Within LDA, arsenic(III) selenide in C2/m, No. 12 (+4.5% (100) biaxial strain, out-of-plane dimension fixed) is found to have a ΔE vs. the undeformed cell of 31.09 meV/atom and a half-trace of the in-plane stress tensor (compression negative) of 4.390 GPa.
Within PBEsol, Ba2SnTiO6 in P4/mmm (-1% biaxial strain in the (110) plane) is found to have an εzz (z normal to the (110) plane) of 0.629 %.
H2FeO2 in P-3m1, No. 164 was studied in HSE06, where its maximum local spin moment equals 3.533 Bohr magnetons. Experimentally, it has an ordered moment of 3.5 μB (for Fe, 10 K, neutron powder diffraction).
Within PET-OMat-S (machine-learned potential), L12-ordered CuAu3 is found to have a formation energy from the elements of 0.0 eV atom⁻¹. Experiment gives CuAu3 (phase not stated) a formation enthalpy of -16.1 kJ/mol (298 K).
Within PBE, Os4CdB4Pb in Cmmm, No. 65 is found to have an electronic density of states near the Fermi level (within about 0.2 eV) of 0.534 states/eV per atom.
Nb2W2Se5Te3 in Pm was studied in r²SCAN+D3(BJ), where its electronic density of states near the Fermi level (within about 0.4 eV) equals 0.378 states/eV per atom.
WMoSe2Te2 in P-6m2, No. 187 (ε_biax = +2.4% in the (0001) plane) was studied in LDA (VWN) (remark: doubtful: it includes the strain energy of another functional's geometry), where its ΔE vs. the undeformed cell equals 22.35 meV/atom.
hexagonal germanium oxide (uniaxially strained by -1.5% along [1-100]) was studied in SevenNet-0 (machine-learned potential), where its ΔE vs. the undeformed cell equals 0.498 meV/atom and its uniaxial tensile stress (negative in compression) equals -0.746 GPa.
Within r²SCAN+D3(BJ), ZnMg3O4 in P4mm, No. 99 is found to have a computed bandgap of 0.5 eV.
AlH3 in R-3c (-0.8% biaxial strain in the (0001) plane) was studied in LDA (remark: doubtful), where its directionally averaged hole effective mass (harmonic mean) equals 1.171 m₀.
Within PET-MAD-S 1.6+D3(BJ) (machine-learned potential), CdSnO3 in R32 (+1.5% uniaxial strain along [1-100]) is found to have a V/N of 13 Å³/atom.
IrRh2Co9 in P-62m, No. 189 (ε_biax = +2.25% in the (0001) plane) was studied in r2SCAN, where its DOS spin polarization near EF equals -59.29 % and its maximum local spin moment equals 1.994 Bohr magnetons.
In3PAs2 in P3m1, No. 156 (P3m1 ordered phase, 17% dissimilar pairs) was studied in PBE+D3, where its relative energy vs. P63mc ordering equals -0.162 meV/atom.
Within PBE, AuCuSn2 in P-3m1 is found to have a V/N of 21 Å³/atom.
Co3NiSi8 in C2/m, No. 12 (uniaxially strained by -1.2% along [001]) was studied in PBE, where its a-axis lattice constant equals 12.68 Å, its lattice constant b equals 3.822 Å, its c-axis length equals 6.505 Å, its crystallographic density Dx equals 4.926 g/cc, its mean nearest-neighbour (NN) spacing equals 2.313 Å and its smallest first-neighbour distance of nickel equals 2.343 Å.
MgSn3O4 in Cm, No. 8 was studied in r2SCAN, where its me* equals 0.64 m₀.
Within PBEsol, cubic perovskite CaNbO3 (remark: without LO-TO splitting) is found to have an ω_max(Γ) of 662 cm-1.
ZrTi3O8 in P-4m2 was studied in rigid-ion Morse (force field), where its V/N equals 12 Å³/atom.
Na3Li2VO4 in Pmn2_1, No. 31 was studied in PBE+U, where its a-axis lattice constant equals 7.834 Å, its lattice constant b equals 5.452 Å and its c-axis length equals 5.830 Å.
Hf2Nb3C2N3 in C2/m, No. 12 was studied in PBE (remark: doubtful: it includes the strain energy of another functional's geometry), where its formation energy from the elements equals -1.2 eV atom⁻¹.
Within SCAN, a nanosheet of molybdenum diselenide is found to have a conduction band minimum below the vacuum level of 4.0 eV.
Within PBEsol, SnSi2Ge3 in P3m1, No. 156 (uniaxially strained by -1% along [1-100]) is found to have an electronic density of states near the Fermi level (within about 0.2 eV) of 0.025 states/eV per atom, a ΔE vs. the undeformed cell of 0.843 meV/atom and a uniaxial tensile stress (negative in compression) of -1.113 GPa.
Within PET-OMat-S (machine-learned potential), Ga5AlP3As3 in Cm, No. 8 (+2% uniaxial deformation along [100], cell otherwise fixed) is found to have a ΔE vs. the undeformed cell of 3.106 meV/atom and a uniaxial tensile stress (negative in compression) of 2.220 GPa.
GaAlAsSb in Pmm2, No. 25 (uniaxially strained by -2% along [100]) was studied in MACE-MPA-0 (machine-learned potential), where its V/N equals 26 Å³/atom.
Within PBEsol, CrFeCu4Ge2 in R-3m, No. 166 is found to have a crystallographic density Dx of 8.309 g/cc, a mean nearest-neighbour (NN) spacing of 2.509 Å, an a-axis lattice constant of 4.157 Å, a c-axis length of 20.32 Å and a d_avg (Cu site to first-shell neighbours) of 2.643 Å.
Within PBE, Pt2Ge in P6_3/mmc, No. 194 (cell parameters taken from Co2Ge) is found to have an electronic density of states near the Fermi level (within about 0.2 eV) of 0.416 states/eV per atom.
TaNbS4 in P-3m1, No. 164 (uniaxially strained by -1.2% along [1-100]) was studied in optB88-vdW, where its electronic density of states near the Fermi level (within about 0.4 eV) equals 0.467 states/eV per atom.
Within PBE, Pb2BiNbO6 in Amm2 (-2% uniaxial strain along [001]) (remark: doubtful: the k-points may have missed a band edge, or a crossing of bands) is found to have a me* of 0.63 m₀.
Within PBE, Nb5N6 in P6_3/mcm, No. 193 (ε_biax = -2.4% in the (10-10) plane) is found to have a V/N of 11 Å³/atom. Experiment gives unstrained Nb5N6 (P63/mcm) a volume of 11.02 Å³/atom (diffraction).
Cu2NCl in P3m1, No. 156 was studied in PBEsol, where its electronic density of states near the Fermi level (within about 0.2 eV) equals 0.932 states/eV per atom, its ⟨vF⟩ equals 2.211 10⁵ m/s, its DOS spin polarization near EF equals -24.00 % and its maximum local spin moment equals 0.196 Bohr magnetons.
Al4P2AsSb in P-42m, No. 111 (-3.6% uniaxial deformation along [110], cell otherwise fixed) was studied in GFN1-xTB (tight binding) (remark: without LO-TO splitting), where its ω_max(Γ) equals 428 cm-1.
Within PET-OMat-S (machine-learned potential), Sr2AuSbS4 in Pmmm, No. 47 (under an applied pressure of 1.5 GPa) is found to have a V/N of 24 Å³/atom.